Simulation summary

Within r²SCAN+rVV10, YN (yttrium(III) nitride) (P6_3/mmc) (started as NiAs type) is found to have a calculated electronic band gap of 0.66 eV. As measured, YN (Fm-3m) has a band gap of 1.5 eV. ScAl2N3 (P63mc) (+1.12% shear strain between [1-100] and [11-20]) was studied in HSEsol, where its calculated electronic band gap equals 4.48 eV. Within HSE06@PBE, ordered ZnS0.5Se0.25Te0.25 (P3m1) (P3m1 order with 10% unlike pairs) is found to have a calculated electronic band gap of 1.04 eV. the magnesium gallium oxide Mg4Ga2O7 (P6_3/mmc) (at 8 GPa) was studied in PBE0@PBE, where its calculated electronic band gap equals 5.17 eV. Within revPBE, intermetallic Li2PdIn (F-43m) (+2% uniaxial strain along [111]) is found to have a calculated electronic band gap of 0.00 eV. Within hybrid DFT (HSE06), a sheet of SrSnF2I2 (remark: doubtful: the step to a band edge, which was taken from another method's bands, may not hold here) is found to have a calculated electronic band gap of 3.28 eV. Within DFT (PBE), W2NCl8 (P-1) (+1% biaxial strain in the (001) plane) is found to have a calculated electronic band gap of 0.00 eV. Within WC, ordered NiGe0.5Si0.5 (Pmn2_1) (+3% biaxial strain in the (001) plane) is found to have a calculated electronic band gap of 0.00 eV. In2BN3 (P6_3mc) was studied in DFT-LDA, where its calculated electronic band gap equals 0.56 eV. ordered W0.75Mo0.25S0.5Se1.5 (P3m1) was studied in r²SCAN+rVV10, where its calculated electronic band gap equals 0.75 eV. tetragonal zirconium oxide (+3% uniaxial strain along [110], other dimensions held) was studied in DFT (r2SCAN), where its calculated electronic band gap equals 4.34 eV. In experiments on unstrained ZrO2 (tetragonal, P42/nmc), the band gap is 5.8 eV. Al2Ge4O11 (P-1) (-0.5% uniaxial strain along [010]) was studied in r²SCAN+D3(BJ), where its calculated electronic band gap equals 2.89 eV. Within DFT (PBE), a sheet of Hf2Sn2TeS3Se4 (-2% biaxial strain in its plane) is found to have a calculated electronic band gap of 0.00 eV. Within DFT (PBE), a freestanding sheet of copper manganese bromide Cu2MnBr6 (+1.5% biaxial strain in its plane) (remark: doubtful: the gap is so narrow that the bands may be crossed or inverted) is found to have a calculated electronic band gap of 0.12 eV. ordered HgS0.25Te0.5Se0.25 (Pmm2) was studied in mBJ, where its calculated electronic band gap equals 0.00 eV. Within DFT (PBE), Ga3AlN2P2 (P3m1) (+1% biaxial strain in the (11-20) plane) is found to have a calculated electronic band gap of 0.00 eV. the lanthanum yttrium lutetium oxide La2YLuO6 (Pm) (+1.6% biaxial strain in the (100) plane, other dimensions held) was studied in hybrid DFT (HSE06), where its calculated electronic band gap equals 5.41 eV. MoN (molybdenum mononitride) (P6_3/mmc) (at 4 GPa) was studied in DFT (PBE), where its calculated electronic band gap equals 0.00 eV. Experimentally, MoN (P63mc) at ambient pressure has a band gap of 0 eV (a metal, no gap). ordered Ba0.5Ca0.5TiO3 (P4/mmm) (+4.5% biaxial strain in the (001) plane, other dimensions held) was studied in DFT (PBEsol), where its calculated electronic band gap equals 1.58 eV. SnSi4C3Ge2 (P3m1) was studied in GFN1-xTB (tight binding), where its calculated electronic band gap equals 0.00 eV. Within DFT (PBE), intermetallic CoAuCuIn (F-43m) (-3.6% biaxial strain in the (110) plane) is found to have a calculated electronic band gap of 0.00 eV. Within HSE06@PBE, Sr2Hf2O5Te (I422) is found to have a calculated electronic band gap of 2.92 eV. CoZnOTe (R3m) (+0.5% biaxial strain in the (0001) plane) was studied in DFT (PBE), where its calculated electronic band gap equals 0.00 eV. Within DFT (PBE), Ba2PSbO6 (Fm-3m) is found to have a calculated electronic band gap of 1.86 eV. Within DFT-LDA, rock-salt strontium monotelluride is found to have a calculated electronic band gap of 1.54 eV. When it is measured, the smallest direct gap is 3.6 eV (optical spectroscopy). the sodium indium sulfide Na2In2S3 (C2/m) (+1.6% biaxial strain in the (010) plane) was studied in PBE0@PBE, where its calculated electronic band gap equals 2.76 eV. Within r²SCAN+D3(BJ), B2PSb (R3m) is found to have a calculated electronic band gap of 0.52 eV. Within HSE06@PBE, ordered MgS0.5Te0.5 (P4/mmm) (at 2 GPa) is found to have a calculated electronic band gap of 1.77 eV. A sheet of PbSnS2 (+0.75% biaxial strain in its plane) was studied in HSE06@PBE, where its calculated electronic band gap equals 1.99 eV. Within optB86b-vdW, Pd2Si (dipalladium silicide) (P6_3/mmc) (at 6 GPa) is found to have a calculated electronic band gap of 0.00 eV. In the lab, Pd2Si (P-62m) at ambient pressure shows a band gap of 0 eV (a metal, no gap). PbAlGeH (P3m1) was studied in RPBE, where its calculated electronic band gap equals 0.00 eV. Within HSE06@PBE, the barium zirconium tin oxide Ba2ZrSnO6 (P4/mmm) (+0.5% uniaxial strain along [100]) is found to have a calculated electronic band gap of 3.92 eV. Experiment gives unstrained BaZr0.5Sn0.5O3 (alloy, Pm-3m) a band gap of 4.2 eV (UV-vis diffuse reflectance at room temperature).